Computed values

When SmAg2In (Fm-3m) is measured, the volume is 21.45 Å³/atom (diffraction).
Task: estimate the r2SCAN result for SmAg₂In (space group Fm3̄m, #225).
Answer: cell volume per atom 21.7 Å³ per atom

Q: What does r2SCAN give for Cs₂KAgF₆ (space group Fm3̄m, #225)?
A: The maximum local magnetic moment is 0.96 μB, the μ0M is 0.00 T and the magnetic energy difference ΔE = E_other − EFM (lowest-energy other order) is -3 meV per magnetic atom.

Q: What does r²SCAN+U give for Li2VBr4 (space group Cmmm)?
A: The maximum local magnetic moment is 2.59 μB, the μ0M is 0.00 T and the magnetic energy difference ΔE = E_other − EFM (lowest-energy other order) is -5 meV per magnetic atom.

Task: estimate the r2SCAN result for KHgClF₂ (space group Pm, #6).
Answer: K0 23 GPa